Simulation summary

ZnTe by HSE06@PBE → calculated Eg^dir 2.202 eV; vs lab value: band gap = 2.26 eV (bulk)
LiH (Fm-3m) by AM05 → calculated Eg^dir 2.726 eV
RbH (Fm-3m), in the CsH lattice by GW (G0W0 from PBE) → calculated Eg^dir 5.275 eV; vs lab value: unstrained RbH (Fm-3m): band gap = 4.91 eV (powder, optical transmission)
Au2S (Pn-3m) by HSE06@PBE → calculated Eg^dir 2.568 eV
K2MgI4 (I4/mmm) by SCAN → calculated Eg^dir 3.477 eV
wurtzite GaN (P63mc), at 6 GPa by HSE06@PBE → calculated Eg^dir 3.439 eV; vs lab value: GaN (wurtzite, P63mc) at ambient pressure: band gap = 3.4 eV (optical)
AlAs, in the AlP lattice by HSE06@PBE → calculated Eg^dir 3.793 eV; vs lab value: unstrained AlAs (F-43m): smallest direct gap = 3.0 eV (298 K)
CuAu-I ordered In0.5Ga0.5As by HSE06 → calculated Eg^dir 0.449 eV; vs lab value: In0.5Ga0.5As (alloy, F-43m): band gap = 0.72 eV (polycrystal, 300 K, direct, n = 5e16 to 2.5e18 cm-3, photoconductivity)
cubic BAs, [111] axis strained uniaxially by +3.6% by HSE06@PBE → calculated Eg^dir 3.369 eV; vs lab value: unstrained BAs (zinc blende, F-43m): smallest direct gap = 4.12 eV (300 K, spectroscopic ellipsometry)
InAlPAs (Pmm2), under biaxial strain of -0.5% in the (001) plane by RPBE → calculated Eg^dir 0.863 eV
ordered In0.5Al0.5P (P3m1) by HSE06@PBE → calculated Eg^dir 2.398 eV; vs lab value: In0.5Al0.5P (zincblende random alloy, F-43m): smallest direct gap = 2.6 eV (film, low-temperature optical absorption)
Cs2SiF6 (Fm-3m) by HSE06@PBE → calculated Eg^dir 9.412 eV
rock-salt BaS (Fm-3m), +1.6% biaxial strain in the (001) plane by HSE06 → calculated Eg^dir 3.302 eV; vs lab value: unstrained BaS (NaCl structure, Fm-3m): smallest direct gap = 3.94 eV (2 K, at X)
ZnGeN2 (R-3m), +1.2% biaxial strain in the (0001) plane by HSE06@PBE → calculated Eg^dir 2.036 eV; vs lab value: unstrained ZnGeN2 (orthorhombic, Pna21): band gap = 3.3 eV (direct)
GaAl2N3 (P3m1), under biaxial strain of -3% in the (0001) plane by GW (G0W0 from PBE) → calculated Eg^dir 4.541 eV; vs lab value: GaAl2N3 (alloy, P63mc): band gap = 4.87 eV (film, optical transmittance and reflectance)
tetragonal BaO2 by HSE06@PBE → calculated Eg^dir 3.888 eV
BGaP2 (R3m) by LDA → calculated Eg^dir 1.230 eV
3C-SiC, [110] axis strained uniaxially by -1.6% by optB88-vdW → calculated Eg^dir 4.723 eV; vs lab value: unstrained SiC (cubic, F-43m): smallest direct gap = 6.0 eV (300 K)
SiGe (Pmma) by r2SCAN → calculated Eg^dir 0.794 eV
parascandolaite (KMgF3) by PBEsol+D3(BJ) → calculated Eg^dir 7.629 eV
antifluorite Na2Se (Fm-3m), [001] axis strained uniaxially by -3% by PBEsol → calculated Eg^dir 2.001 eV
half-Heusler YNiSb by HSE06 → calculated Eg^dir 1.636 eV
GeSi3 (P-4m2), +1.5% shear strain between [110] and [001] by HSE06 → calculated Eg^dir 1.351 eV
rocksalt BaSe (Fm-3m), (001) in-plane biaxial strain of +2%, no out-of-plane cell relaxation by PBEsol → calculated Eg^dir 2.072 eV; vs lab value: unstrained BaSe (NaCl type, Fm-3m): smallest direct gap = 3.66 eV (single crystal, 2 K, direct gap at X point)
GaAl2P2As (P3m1), (0001) in-plane biaxial strain of +3%, no out-of-plane cell relaxation by PBEsol+D3(BJ) → calculated Eg^dir 1.187 eV
NaCl-type CaSe, (001) in-plane biaxial strain of +2%, no out-of-plane cell relaxation by HSE06@PBE → calculated Eg^dir 4.135 eV; vs lab value: unstrained CaSe (Fm-3m): smallest direct gap = 4.9 eV (at an unstated temperature)
Al3NP2 (P3m1) by HSE06 → calculated Eg^dir 0.931 eV
MgZn2S2Te (P3m1) by HSE06 → calculated Eg^dir 1.511 eV
ordered Sc0.5In0.5N (P3m1), under biaxial strain of -2% in the (0001) plane by PBE → calculated Eg^dir 1.407 eV
ceria (CeO2), under biaxial strain of +0.75% in the (001) plane by r2SCAN → calculated Eg^dir 2.205 eV; vs lab value: unstrained CeO2 (cubic fluorite, Fm-3m): smallest direct gap = 3.27 eV (powder, UV-vis absorption)
Rb2SiF6 (Fm-3m) by PBE → calculated Eg^dir 7.076 eV
MgGeN2 (P3m1), under biaxial strain of +1.6% in the (0001) plane by PBEsol (remark: doubtful: the gap is so narrow that the bands may be crossed or inverted) → calculated Eg^dir 0.036 eV; vs lab value: MgGeN2 (Pna21): band gap = 4.28 eV (film, optical transmittance)